Simulation summary

We ran DFT (r2SCAN) on Sr3RuO6 (space group R-3) and found that its lattice constant a is 9.832 Å, its lattice constant c is 11.36 Å, its density is 4.819 g/cm³ and its mean distance to the nearest neighbour is 2.096 Å.
We ran DFT (r2SCAN) on HfSc$_{2}$Pt$_{2}$Ag$_{3}$ (space group Amm2) (at 20 gigapascals) and found that its lattice constant a is 3.076 Å, its lattice constant b is 12.23 Å, its lattice constant c is 7.059 Å, its density is 12.28 g/cm³, its mean distance to the nearest neighbour is 2.673 Å and its shortest distance from Hf to its first shell of neighbours is 2.645 Å.
We ran DFT (r2SCAN) on Ge$_{7}$C (space group Pmm2) and found that its lattice constant a is 3.817 Å, its lattice constant b is 7.673 Å, its lattice constant c is 5.397 Å, its density is 5.468 g/cm³ and its mean distance to the nearest neighbour is 2.234 Å.
Measurements on unstrained TiIr (P4/mmm) find a = 2.948, c = 3.499 Å (diffraction). We ran DFT (r2SCAN) on TiIr (space group P4/mmm) (-0.8% uniaxial strain along [110]) and found that its lattice constant a is 2.914 Å, its lattice constant c is 3.496 Å, its density is 13.44 g/cm³, its mean distance to the nearest neighbour is 2.692 Å, its shortest distance from Ti to its first shell of neighbours is 2.692 Å and its longest distance from Ti to its first shell of neighbours is 2.914 Å.
As measured, La2IrIn8 (P4/mmm) has a = 4.703, c = 12.36 Å (powder X-ray diffraction of In-flux-grown crystals). When La$_{2}$IrIn$_{8}$ (space group P4/mmm) (+1% uniaxial deformation along [110]) is calculated with DFT (r2SCAN), the lattice constant a is 4.748 Å, the lattice constant c is 12.40 Å, the density is 8.249 g/cm³, the mean distance to the nearest neighbour is 3.081 Å, the shortest distance from In to its first shell of neighbours is 2.788 Å and the longest distance from In to its first shell of neighbours is 3.393 Å.
We ran DFT (r2SCAN) on Ni4AuAl3 (space group P4/mmm) and found that its lattice constant a is 3.924 Å, its lattice constant c is 6.376 Å, its density is 8.673 g/cm³ and its mean distance to the nearest neighbour is 2.485 Å.
We ran r2SCAN+D3(BJ) on C$_{6}$H$_{10}$S$_{6}$ (space group C2) (at 6 gigapascals) and found that its lattice constant a is 13.99 Å, its lattice constant b is 4.806 Å, its lattice constant c is 7.131 Å, its density is 2.024 g/cm³, its mean distance to the nearest neighbour is 1.284 Å and its mean distance from the S site to its first shell of neighbours is 1.635 Å.
When Fe$_{3}$Ni (space group P2/m) (-1% uniaxial deformation along [100]) is calculated with DFT-PBEsol, the lattice constant a is 2.399 Å, the lattice constant b is 3.980 Å, the lattice constant c is 4.649 Å, the density is 8.588 g/cm³, the mean distance to the nearest neighbour is 2.399 Å and the shortest distance from Ni to its first shell of neighbours is 2.399 Å.